First-principles data

Calculations on Ta5Mo [P4/mmm] with PET-MAD-S 1.6 (machine-learned potential) yield a K_0 of 151 GPa. Calculations on ZnHg2CdTe4 [Amm2] with PET-OMat-S (machine-learned potential) yield a polycrystalline transverse sound velocity of 1.506 km/s and a θ_D from the mean sound velocity of 153.6 K. With r²SCAN, we obtain for IrNi4Zn5 [P4/mmm] a lattice constant a of 2.924 Å, a length of lattice vector c of 14.02 Å, a ρ_calc of 10.45 g cm⁻³ and a ⟨d_NN⟩ of 2.485 Å. With PBEsol, we obtain for Zn2Mg2S3Te [Amm2] a K_0 of 57 GPa. Calculations on Ru4WTi3 [Pmmm] with PET-MAD-S 1.6 (machine-learned potential) yield a volume of 14.7 Å³ per atom. Calculations on SrAg5Ga [I-4m2] with SevenNet-l3i5 (machine-learned potential) yield a formation energy from the elements of -0.18 eV atom⁻¹. Calculations on Sn2MgS2Se [I4/mmm] with r²SCAN yield an energy at which optical absorption first reaches 10 per micrometre of 1.667 eV, a spectral reflectance at 589 nm of 44.09 %, a real refractive index (589 nm) of 4.517, an extinction coefficient κ (λ = 589 nm) of 1.370, a real refractive index (193 nm) of 1.691 and an extinction coefficient κ (λ = 193 nm) of 1.878. Calculations on ZnAlCu2Mg8 [P422] with r2SCAN+D3(BJ) yield a density of electronic states g(E) within roughly 0.4 eV on either side of the Fermi level of 0.335 states/eV per atom. With HSE06, we obtain for PdRb2AsP [P21/m] ((001) biaxial strain, ε = +2.4%) a theoretical smallest direct gap of 2.056 eV. With r2SCAN+D3(BJ)-ATM, we obtain for LuTi2Ga4 [I4/mmm] (+1.2% uniaxial strain along [001]) a density of electronic states g(E) within roughly 0.2 eV on either side of the Fermi level of 0.713 states/eV per atom, an energy difference ΔE with respect to the unstrained lattice of 1.100 meV/atom and an axial stress under uniaxial loading (tensile positive) of 1.782 GPa. With WC, we obtain for TiHfSi [P4/nmm] a volume of 16.8 Å³ per atom. With PBEsol, we obtain for ZrCdGeO5 [C2/c] an electron band mass of 0.43 m_0. With MS0, we obtain for lithium niobite (NbLiO2) (-3% [11-20] uniaxial strain) a volume of 9.3 Å³ per atom. Measurements on unstrained NbLiO2 (P63/mmc) find a volume of 9.66 Å³/atom (diffraction). Calculations on SnInNb6 [Pm-3] with WC yield a density of electronic states g(E) within roughly 0.2 eV on either side of the Fermi level of 1.539 states/eV per atom. With HSE06+BSE, we obtain for BaO2 [Immm] a lowest direct exciton binding energy of 1.513 eV and an energy of the first bright exciton of 2.497 eV. With r²SCAN, we obtain for CsZnScF6 [P312] (remark: doubtful) a hole conductivity effective mass (directional harmonic mean) of 6.869 m_0. Calculations on PtPdW [Cmcm] ((100) biaxial strain, ε_∥ = +3.6%, ε_⊥ = 0) with EAM (force field) yield an energy difference ΔE with respect to the unstrained lattice of 49.80 meV/atom and a ⟨σ_∥⟩ (tension positive) of 12.49 GPa. With r2SCAN+SOC, we obtain for Mg2Sn2S3Se [Pmm2] a theoretical E_g of 0.46 eV. Calculations on Al3Ga2Hf [P-4m2] with SevenNet-0 (machine-learned potential) yield a volume of 18.0 Å³ per atom. With PBEsol, we obtain for Al5RhMoNb [Pmm2] a room-temperature resistivity of 92.7 μΩ·cm. Calculations on Mn3Nb2Ti [P4/mmm] (+1% [100] uniaxial strain) with PBEsol yield a volume of 13.6 Å³ per atom. With r2SCAN+SOC, we obtain for Ti2NbAl3 [Cmmm] a density of electronic states g(E) within roughly 0.2 eV on either side of the Fermi level of 0.613 states/eV per atom. Calculations on InS [Pnnm] (+1% biaxial strain in the (100) plane, other dimensions held) with r²SCAN yield a lowest zone-centre optic mode frequency (negative when imaginary) of 42.79 cm-1, a mean electronic dielectric constant ε_∞ of 7.772 and a mean long-wavelength refractive index of 2.788. With PBEsol, we obtain for AgBa2PO6 [I4/m] (remark: without LO-TO splitting) a highest-frequency Γ mode without LO–TO splitting of 753 cm-1. With LDA, we obtain for InK3I4 [I4/mmm] (+3% [100] uniaxial strain) a volume of 40.4 Å³ per atom. Calculations on WScSr2S3O3 [Cm] with WC yield a formation energy from the elements of -2.32 eV atom⁻¹. With HSE06, we obtain for CoKO2 [P4/nmm] ((001) biaxial strain, ε = -2%) (remark: not the ground state) a lowest zone-centre optic mode frequency (negative when imaginary) of 105.4 cm-1. With r²SCAN, we obtain for SnPb4S4Se [R-3m] (remark: without LO-TO splitting) a highest-frequency Γ mode without LO–TO splitting of 231 cm-1. With EAM (force field), we obtain for AlPt4Ti [Cmmm] ((001) biaxial strain, ε = +3%) (remark: doubtful: it relaxed to a cell whose proportions differ from the given one's by over 8%) an energy difference ΔE with respect to the unstrained lattice of 10.98 meV/atom and a ⟨σ_∥⟩ (tension positive) of 3.322 GPa. Calculations on In4GaP2Sb3 [R3m] with r²SCAN yield a formation energy from the elements of -0.24 eV atom⁻¹. With rVV10, we obtain for TaSe2H [R3m] (constrained to the TaS2H lattice) a theoretical E_g of 1.14 eV. Calculations on SnIrCoSc3 [I4/mmm] with LDA (remark: doubtful: it includes the strain energy of another functional's geometry) yield an excess enthalpy over a mechanical mixture of P4/mmm Sc3Ir2Sn and P4/mmm Sc3Co2Sn of -1.705 meV/atom.